Simulation summary

Crystal  Symmetry  Case  Functional  Remark  Result  experimental value
Ba2HfZrO6  P4/mmm  +4.5% uniaxial strain along [100]  PET-OMat-S (machine-learned potential)  -  average volume per atom 15.4 A^3/atom  -
CuAsCl4  C2/m  -  PBE+D3(BJ)  doubtful  reciprocal of the direction-averaged inverse hole effective mass 2.162 mₑ  -
wurtzite CdS  -  -0.8% (0001) biaxial strain  r²SCAN  -  theoretical lowest direct band-gap energy E_dir 1.394 eV  unstrained CdS (P63mc): band gap = 2.4 eV (295 K)
Mo2S3Te  P3m1  -  PET-OMat-S+D3(BJ) (machine-learned potential)  -  softest optical mode frequency at q = 0 (negative if unstable) 30.65 1/cm  -
Ga2Zn2CdO6  R3m  -  GGA-PBE  -  reciprocal of the direction-averaged inverse hole effective mass 0.659 mₑ  -
Sc2O3  R-3c  -  HSE  -  theoretical lowest direct band-gap energy E_dir 6.178 eV  Sc2O3 (Ia-3): band gap = 5.7 eV
SnO2  P6222  at p = 6 GPa  CHGNet 0.3.0+D3(BJ) (machine-learned potential)  doubtful: it relaxed to a cell whose proportions differ from the given one's by over 8%  average volume per atom 18.1 A^3/atom  SnO2 (P42/mnm) at ambient pressure: volume = 11.92 Å³/atom (diffraction)
Ni2SiAl  P4/mmm  in the Ni2GaAl lattice  r²SCAN  -  mean density of states in a window of roughly ±0.2 eV centred on EF 0.273 states/eV per atom; average Fermi velocity 8.080 10⁵ m/s; maximum local spin moment 0.000 μ_B  -
Cr2MoO9  P-3m1  -  AM05  -  formation energy from the elements -1.49 eV atom⁻¹  -
orthorhombic FeB4  -  +3% (010) biaxial strain  GGA-PBEsol  -  unit-cell edge length a 4.603 angstrom; b lattice parameter 5.211 angstrom; c 3.082 angstrom; calculated density 4.452 g/cm3; mean nearest-neighbour distance 1.762 angstrom; distance from boron to the closest atom in its first coordination shell 1.700 angstrom  FeB4 (Pnnm): a = 4.579, b = 5.298, c = 2.999 Å (diffraction, on the paper's own axes)
GeSe  -  sheet  HSE06@PBE  -  VBM depth below vacuum 4.39 eV  -
NbBiSr2O6  P4/mmm  -  r²SCAN+rVV10  -  mean density of states in a window of roughly ±0.2 eV centred on EF 0.127 states/eV per atom  -